First-principles data

## Ni2Sn (space group Fd-3m)
GGA-PBEsol results
volume: 13.6 Å³/atom

## zinc-blende cadmium(II) sulfide (space group F-43m, #216)
GGA-PBEsol results
volume: 24.8 Å³/atom
experiment: volume 24.81 Å³/atom (diffraction)